Calculated properties

Within PBE, CoPt3Ni2 (P2/m) is found to have a total magnetic moment per atom of 0.73 μ_B/atom.

Within PBE+D3(BJ), ordered ReSe1.5Te0.5 (P3m1) (cell parameters taken from W2Se3Te) is found to have a total magnetic moment per atom of 0.08 μ_B/atom.

ordered ZnSi0.25Ge0.75N2 (P1) (uniaxial strain ε = -1.2% along [010]) was studied in r2SCAN, where its cell volume per atom equals 11.6 Å3/atom.

Hf8C3N3 (Cm) (50% unlike-species pairs, Cm ordering) was studied in r2SCAN, where its enthalpy of formation equals -1.36 eV/atom.

ordered MoS1.5Se0.5 (P3m1) (uniaxial strain ε = +3.6% along [11-20]) was studied in PBE0@PBE, where its theoretical minimum direct energy gap equals 2.437 eV.

Within GFN1-xTB (tight binding), bismuth selenide (Pnma) (-2.4% equibiaxial strain in (010), other strain components zero) is found to have a strain-induced change in total energy of 15.47 meV atom⁻¹ and an average in-plane stress (tensile positive) of -4.435 GPa.

Within LDA, YSc2P3 (P4/mmm) is found to have a density of electronic states g(E) within roughly 0.4 eV on either side of the Fermi level of 0.137 states/eV per atom.

Within SevenNet-l3i5 (machine-learned potential), Ti2MnFe (P4/mmm) is found to have a C44 of 39.11 GPa, a Poisson's ratio ν_H in the Hill approximation of 0.393, a polycrystalline P-wave velocity of 6.723 km s⁻¹, a transverse elastic wave velocity in the polycrystal of 2.819 km s⁻¹ and a Debye temperature from elastic constants of 402.9 K.

Within LDA, La2ZnSnO6 (R-3) is found to have a cell volume per atom of 12.6 Å3/atom.

YScO3 (P3m1) was studied in HSE06, where its theoretical E_gap equals 5.35 eV. When YScO3 (phase not stated) is measured, the band gap is 5.8 eV (film, co-sputtered on Ge).

ZnSnO2 (P4mm) was studied in PBE (remark: doubtful), where its electron effective mass equals 0.32 m₀.

Ba2HfPbO6 (P4/mmm) (under biaxial strain of +0.75% in the (001) plane) was studied in PBEsol, where its lattice parameter a equals 4.242 angstrom, its lattice parameter c equals 8.369 angstrom, its mass density equals 8.338 g cm⁻³, its mean nearest-neighbor separation equals 2.262 angstrom, its shortest center-to-vertex distance in the Ba coordination polyhedron equals 2.963 angstrom and its longest Ba–neighbour distance in the first coordination sphere equals 3.000 angstrom.

Within PET-OMat-S (machine-learned potential), Pt3Pd5Si8 (Cm) is found to have a B_0 of 154 GPa.

Within revPBE, Ni (Fm-3m) is found to have a cell volume per atom of 11.1 Å3/atom. As measured, it has a volume of 10.94 Å³/atom (293 K, diffraction).

tetrataenite (NiFe) (under biaxial strain of +1.5% in the (001) plane) was studied in PBE, where its density of electronic states g(E) within roughly 0.2 eV on either side of the Fermi level equals 0.632 states/eV per atom, its average Fermi velocity equals 4.640 10⁵ m/s, its spin polarization ratio near the Fermi energy equals -45.26 % and its largest single-site spin moment (m_max) equals 2.658 μB. Experimentally, unstrained Fe0.5Ni0.5 (alloy, Fm-3m) has an ordered moment of 2.6 μB (for Fe, neutron diffraction and magnetometry).

Within PBE+U, LuScFe2O6 (P1) is found to have a total magnetic moment per atom of 0.00 μ_B/atom.

Within MACE-MPA-0 (machine-learned potential), CaGa6 (Pm-3m) is found to have an enthalpy of formation of 0.16 eV/atom.

PtPdSe2S2 (P-1) (uniaxial strain ε = -2% along [001]) was studied in rev-vdW-DF2, where its longest S–neighbour distance in the first coordination sphere equals 2.371 angstrom.

Within PBE, Zr3GeO8 (C2/m) is found to have an enthalpy of formation of -2.91 eV/atom.

Within r2SCAN, WC-type MoN (P-6m2) is found to have a C13 of 240.4 GPa, a C33 of 750.4 GPa, a C44 of 126.5 GPa, a Poisson's ratio ν_H in the Hill approximation of 0.292, a polycrystalline P-wave velocity of 8.191 km s⁻¹ and a transverse elastic wave velocity in the polycrystal of 4.438 km s⁻¹.

Within PBE, KLiH2Te2 (Pm) (-1.6% uniaxial strain along [001]) is found to have a cell volume per atom of 28.7 Å3/atom.

bromargyrite (silver bromide) (under biaxial strain of -1% in the (111) plane) was studied in PW91, where its cell volume per atom equals 24.6 Å3/atom. In experiments on unstrained AgBr (Fm-3m), the volume is 24.07 Å³/atom (diffraction).

Zr2CN (Pmmm) (cell parameters taken from Nb2CN) was studied in PBE, where its mean nearest-neighbor separation equals 2.208 angstrom and its average distance from the Zr site to its 6 nearest neighbors equals 2.228 angstrom.

Within r2SCAN, HfSn2SiO8 (C2/m) is found to have a theoretical E_gap of 3.18 eV.